First-principles data

Q: What does r2SCAN give for Al3N2As (I-4m2) (-0.75% biaxial strain in the (001) plane)?
A: The relative change in the (001) interplanar spacing is 1.167 %.

Q: What does HSE06 give for PbCdS₂ (lead cadmium sulfide) (I-42d, no. 122) (fixed PbZnS₂ cell)?
A: The average electron effective mass is 0.47 m_0.

Task: estimate the HSE06+D3 result for ordered Ga₀.₈₇₅Al₀.₁₂₅S (P3m1, no. 156) ((0001) plane strained biaxially by +1%).
Answer: calculated bandgap energy 2.23 eV

Q: What does PET-OMAD-S (machine-learned potential) give for Sc₄In₂GaN₇ (scandium indium gallium nitride) (I4mm, no. 107) (under uniaxial strain of +2.4% in the [001] direction)?
A: The strain energy Es is 4.389 meV/atom and the uniaxial stress (tension positive) is 4.973 GPa.

Task: estimate the PBEsol+DMFT result for RuCo₂NiRhAl₅ (Amm2, no. 38).
Answer: maximum PM-phase persistent d-shell moment 0.199 Bohr magnetons, largest instantaneous d-shell magnetic moment 1.351 Bohr magnetons and effective mass enhancement 1.310

Task: estimate the r2SCAN+D3(BJ) result for C₁₄H₄S₁₂ (P2₁, no. 4) (under uniaxial strain of -2.4% in the [100] direction).
Answer: volume 15.6 Å³/atom
When unstrained C14H4S12 (P21) is measured, the volume is 16.21 Å³/atom (210 K, diffraction).

Q: What does HSE06 give for BaSr₃Pt₄Te₄ (barium strontium platinum telluride) (C2/m, no. 12)?
A: The calculated bandgap energy is 0.00 eV.

Task: estimate the PBEsol result for Ir3Rh3Pt2Al8 (Fmm2) (Fmm2 order with 57% unlike pairs).
Answer: volume 13.5 Å³/atom

Task: estimate the PBEsol result for MoAs₂ (molybdenum arsenide) (C2/m, no. 12) ((010) plane strained biaxially by -2%).
Answer: DOS near EF (about ±0.2 eV) 0.356 states/eV per atom, strain energy Es 15.56 meV/atom and mean biaxial stress (tension positive) -7.567 GPa

Task: estimate the r2SCAN result for Ba2NiI (P21/m).
Answer: DOS near EF (about ±0.2 eV) 0.852 states/eV per atom

Q: What does r2SCAN give for Nb2Ti4Cu3 (P-3m1)?
A: The calculated bandgap energy is 0.00 eV.

Q: What does HSE06 give for La₄InGa₃O₁₂ (lanthanum indium gallium oxide) (P-1, no. 2)?
A: The heat of formation is -2.73 eV per atom.

Task: estimate the r2SCAN result for GaVO₄ (gallium vanadium oxide) (Pnc2, no. 30) (fixed GaNbO₄ cell) (remark: doubtful).
Answer: average electron effective mass 1.92 m_0

Task: estimate the SevenNet-l3i5 (machine-learned potential) result for SrAl2ZrO6 (R32).
Answer: volume 10.5 Å³/atom

Q: What does r2SCAN give for intermetallic Ni₃Pb (Pm-3m, no. 221)?
A: The volume is 13.4 Å³/atom.

Q: What does PBEsol give for HgMg₂SeTe₂ (C222, no. 21)?
A: The heat of formation is -0.62 eV per atom.